Computed values

Q: What does HSE03 give for the (110) surface of MgZnS2 [Pmn21] (10.1 Å film)?
A: The theoretical smallest direct gap is 3.652 eV.

Task: estimate the rev-vdW-DF2 result for a two-dimensional crystal of MoSSe [Pmma] (2-layer slab).
Answer: theoretical smallest direct gap 1.414 eV

Task: estimate the HSE result for CsRbH2Cl4 (100) [I422] (10.7 Å thin film).
Answer: theoretical smallest direct gap 6.371 eV

Task: estimate the r²SCAN result for a slab model of the (11-20) surface of Ga4BP4Sb (approximately 8 Å thick, indexed in the ordered unit cell, with N on the outermost P sites).
Answer: theoretical smallest direct gap 0.932 eV

Task: estimate the r²SCAN result for the (010) facet of Y2Zr2O7 (yttrium zirconium oxide) [C2/m] (9.4 Å thin film).
Answer: theoretical smallest direct gap 4.341 eV

Task: estimate the HISS result for Ag2InBS4 (100) [I-4] (5.5 Å thin film).
Answer: theoretical smallest direct gap 2.547 eV

Q: What does HSEsol give for the (010) surface of Mg2Zn3SSe4 [Cm] (4.0 Å film)?
A: The theoretical smallest direct gap is 3.746 eV.

Task: estimate the rMS-RPBEl result for the (001) facet of MgZrTiO5 (magnesium zirconium titanium oxide) [C2/m] (10.2 Å thin film).
Answer: theoretical smallest direct gap 2.383 eV

When Zn0.40Cd0.60Te (alloy, F-43m) is measured, the band gap is 1.84 eV (film, 4.5 K, exciton photoluminescence plus binding energy).
Task: estimate the r²SCAN result for the (100) surface of Cd3Zn2Te5 [I-4m2] (8.9 Å film).
Answer: theoretical smallest direct gap 1.926 eV

Q: What does r²SCAN give for a sheet of SnPt3S8 [P2/m] (2 layers)?
A: The theoretical smallest direct gap is 1.728 eV.

Q: What does r²SCAN give for the (010) surface of AcCN2F [P21/m] (10.3 Å film)?
A: The theoretical smallest direct gap is 3.992 eV.

Q: What does HSE12 give for In4AlAs3Sb2 [Cm]?
A: The theoretical smallest direct gap is 0.540 eV.